First-principles data

BN (F-43m), (110) surface, 19.1 Å film / DFT-LDA (remark: doubtful: it includes the strain energy of another functional's geometry) / γ_surf: 3.44 J/m2
stannite Cu2HgGeS4 (No. 121), Cd_Cu, 10% Cd-doped / DFT (r2SCAN) / a-axis length: 5.584 Å / lattice parameter c: 10.49 Å / mean dopant-site bond length (CN = 4): 2.538 Å / change in average atomic volume: 2.771 %
Zn3CdAs8 (C222) / DFT (PBEsol) / isotropic aggregate VS: 2.173 km s⁻¹ / elastic Debye temperature θD: 258.4 K
BC8 Si, As_Si, site fraction 1/32 / DFT (PBE) / theoretical energy gap between occupied and unoccupied states: 0.000 eV
Sc3In2N5 (No. 166), Ti_Sc (site 1 of 2), 16.7% Ti-doped / DFT (PBEsol) (remark: doubtful) / total spin moment per cell: 0.126 Bohr magnetons / largest on-site spin moment: 0.071 Bohr magnetons
TaMo (No. 65), (010) facet, thickness t = 9.3 Å / DFT (PBE) / γ_surf: 2.50 J/m2
YScGaAlN4 (No. 10) / GW (G₀W₀@PBEsol) / theoretical band gap Eg: 1.39 eV
Mo4S7Se (P3m1) / optB88-vdW / theoretical largest energy gap near the Fermi level: 0.594 eV / theoretical energy gap between occupied and unoccupied states: 0.594 eV
HfZrS4 (No. 164), P_S (site 3 of 4), site fraction 1/24 / PBE+D3(BJ) / a-axis length: 3.613 Å / lattice parameter c: 22.72 Å / mean dopant-site bond length (CN = 3): 2.573 Å / change in average atomic volume: -1.087 %
In2Ga3As5 (C2), (100) surface, 18.5 Å film / DFT (PBEsol) / EA: 3.91 eV
Rb2PtI6 (No. 225), (111) facet, thickness t = 19.3 Å / HSE06@PBE / theoretical minimum vertical band gap: 1.313 eV [expt.: bulk Rb2PtI6 (Fm-3m): optical gap = 1.33 eV (powder)]
TiO2 (No. 62), (001) facet, thickness t = 13.6 Å / AM05 / theoretical band gap Eg: 2.39 eV [expt.: bulk TiO2 (phase not stated): band gap = 3.2 eV]
Li2TaNbO6 (No. 148) / DFT (PBEsol) / a-axis length: 5.162 Å / lattice parameter c: 13.72 Å / mass per unit volume: 6.037 g/cc / nearest-neighbor distance averaged over all atoms: 1.982 Å / minimum interatomic distance: 1.980 Å
Ni2MnGa (I4/mmm), (100) surface, 5.7 Å film / DFT (PBE) / γ_surf: 1.77 J/m2
NiCuAl (No. 216) / DFT (PBE) / cell volume per atom: 14.5 Å³ per atom
Hf2N2O (No. 15), (001) facet, thickness t = 4.8 Å / DFT (r2SCAN) / EA: 1.89 eV